Computed values

| formula | space group | case | functional | remark | result | measured |
|---|---|---|---|---|---|---|
| KIF₆ | Cmcm, orthorhombic | - | DFT-PBE | - | volume 30.0 Å³ per atom | - |
| spinel MnFe₂O₄ | - | - | r²SCAN+U+rVV10 | - | volume 11.0 Å³ per atom | volume 10.96 Å³/atom (diffraction) |
| NaGdS₂ | R3̄m, rhombohedral | - | r²SCAN+rVV10 | - | largest atomic moment 6.96 μB; magnetisation 0.00 T; lead of parallel spins over the best other order -2 meV per magnetic atom | saturation moment per atom 1.8 μB (powder, 0.5 K, SQUID magnetometry) |
| Mg₅Al₂Po₃Se₅ | Cm, monoclinic | - | r²SCAN+rVV10 | - | net moment 0.00 μB per atom | - |
| perovskite KMgF3 | Pm-3m | - | DD-r²SCANH | - | excess of the least direct gap over the band gap by DD-r2SCANH 0.28 eV | - |
| gudmundite (FeSbS) | - | - | G0W0 with spin-orbit coupling | - | calculated band gap 0.89 eV | - |
| Fe₂O₃ | C2, monoclinic | - | DFT-PBE | - | net moment 0.50 μB per atom | Fe2O3 (phase not stated): saturation moment per atom 0.48 μB (saturation moment at 0 K, printed per Fe atom, ferromagnetic form) |
| Y₄Os₃Ga₅ | Amm2, orthorhombic | - | DFT (r2SCAN) | - | density 9.54 g/cm³; energy above competing phases 91 meV/atom; cohesive energy 5.10 eV/atom; states at Fermi level 0.59 per eV per atom | - |
| CaCd₂MnTe₄ | Pmn2₁, orthorhombic | - | r²SCAN+rVV10 | - | energy of formation -0.77 eV per atom | - |
| TbNi₂Sb₂ | P4/nmm, tetragonal | - | DFT (r2SCAN) | - | volume 19.2 Å³ per atom | - |
| cubic perovskite MgCoH₃ | - | - | r²SCAN linear response, Monte Carlo | - | Néel temperature by linear response 967 K | - |
| BaHg2CoO5 | I4/mcm | - | DFT (r2SCAN) | - | density 8.76 g/cm³; energy above competing phases 234 meV/atom; cohesive energy 3.51 eV/atom; states at Fermi level 0.03 per eV per atom | - |
| PbZrF6 | Cmme | - | PBE0 | - | net moment 0.00 μB per atom | - |
| CaFe₂P₄ | I4/mmm, tetragonal | no spin | DFT (r2SCAN) | - | density 4.08 g/cm³; cohesive energy 4.11 eV/atom; states at Fermi level 0.474 per eV per atom | - |
| BPS4 | I222 | - | hybrid DFT (HSE06) | - | calculated least direct gap 3.99 eV; density 1.66 g/cm³; energy above competing phases -47 meV/atom | BPS4 (alloy, Ibam): band gap 3.3 eV (UV-vis-NIR spectroscopy); BPS4 (α, orthorhombic, I222): density 2.12 g/cm³ (calculated from measured lattice parameters, X-ray) |
| CaIrO3 | Cmcm | - | r²SCAN+rVV10 | the magnetic order is undecided | net moment 0.00 μB per atom | saturation moment per atom 0.008 μB (polycrystal, 5 K, SQUID magnetometry) |
| Mn₄Ta₂O₉ | Cc, monoclinic | - | DFT (r2SCAN) | - | energy of formation -2.50 eV per atom | - |
| LiBaCl₃ | C222₁, orthorhombic | - | r²SCAN+rVV10 | - | volume 24.6 Å³ per atom | - |
| Ba₂NiC₂Te | P2/c, monoclinic | - | hybrid DFT (HSE06) | - | calculated band gap 1.16 eV | - |
| CaOsSi | P4/nmm, tetragonal | - | DFT (r2SCAN) | - | net moment 0.00 μB per atom | - |
| Li₂MgSn | F4̄3m, cubic | - | DFT-PBE | - | volume 19.7 Å³ per atom | - |
| LuThPd₂ | Amm2, orthorhombic | - | DFT (r2SCAN) | - | net moment 0.00 μB per atom | - |
| Mn3SeS2 | Cmc21 | - | DFT (r2SCAN) | - | volume 22.5 Å³ per atom | - |
| Sc2InGa | P4/mmm | - | DFT (r2SCAN) | - | density 5.58 g/cm³; energy above competing phases 28 meV/atom; cohesive energy 3.92 eV/atom; states at Fermi level 0.60 per eV per atom | - |